Crystal  Symmetry  Case  Functional  Remark  Result  experiment
La2FeAlO6  Fm-3m  -  DFT (LDA)  -  net magnetization 0.10 μB/atom  -
NbW3Mo2  Amm2  +2.25% uniaxial strain along [010]  DFT-r2SCAN  -  strain energy 8.295 meV per atom; uniaxial stress (+ tensile, − compressive) 7.284 GPa  -
18H-SiC  P3m1  -  PET-OMat-S (machine-learned potential)  -  formation energy -0.26 eV/atom  SiC (phase not stated): formation enthalpy -65.3 kJ/mol, or -0.338 eV/atom (298 K)
LaLuF6  P2/m  -  LAK  -  V/N 15.7 A^3/atom  -
MnAuSb  P4/nmm  -  DFT-PBE  -  density of states N(E) averaged over approximately E_F ± 0.4 eV 0.536 states/eV per atom; maximum site-projected spin moment 2.995 Bohr magnetons  MnAuSb (F-43m): ordered moment 4.2 μB (for Mn)
GaB7N8  Imm2  -  GFN1-xTB (tight binding)  -  average electron effective mass 0.96 m_e  -
InGaP2  P3m1  (0001)-plane biaxial strain: +4.5%, cell clamped out of plane  DFT-PBE  -  theoretical smallest direct gap 0.248 eV  unstrained InGaP2 (alloy, F-43m): band gap 1.9 eV (295 K)
Ga6S7  P21/m  6 GPa  DFT-PBEsol  -  V/N 16.9 A^3/atom  -
Hg2TeS  R-3m  -  DFT-PBE  -  V/N 25.3 A^3/atom  -
Ti2CoCu  P4/mmm  -  MACE-MPA-0 (machine-learned potential)  -  VRH shear modulus G 21.08 GPa; VRH-averaged elastic modulus E 60.06 GPa; C11 147.8 GPa; C12 125.4 GPa; C13 126.3 GPa; C33 140.5 GPa  -
LiTiPt2  Fm-3m  -  SCAN  doubtful: it includes the strain energy of another functional's geometry  formation energy -1.02 eV/atom  -
α-Fe2O3  R-3c  +3% biaxial strain in the (0001) plane  DFT-PBE  -  net magnetization 0.00 μB/atom  unstrained Fe2O3 (α (hematite), R-3c): saturation moment per atom 0.002 μB (in a saturating field, along perpendicular to [111], weak ferromagnetic moment of canted antiferromagnet)
ZnSe  -  (110)-plane biaxial strain: -1.5%  rSCAN  -  V/N 22.3 A^3/atom  unstrained ZnSe (F-43m): volume 22.76 Å³/atom (diffraction)
Rb2ClBr  P4mm  -  DFT-PBE  -  density ρ 3.451 g cm⁻³; average nearest-neighbor distance ⟨d_NN⟩ 3.536 Å; cell parameter a 4.098 Å; c lattice constant 24.61 Å; average Rb-site bond length (first coordination sphere) 3.733 Å  -
ZrVP  Pnma  -  DFT-PBE  -  V/N 15.4 A^3/atom  volume 15.39 Å³/atom (diffraction)
fcc In  -  -  rev-vdW-DF2  -  V/N 27.4 A^3/atom  In (I4/mmm): volume 26.14 Å³/atom (diffraction)